First-principles data

Experimentally, LiAlO2 (P41212) has a volume of 10.52 Å³/atom (diffraction). Within rigid-ion Morse (force field), alpha-lithium aluminate (space group #166) is found to have a V/N of 7.9 A^3/atom.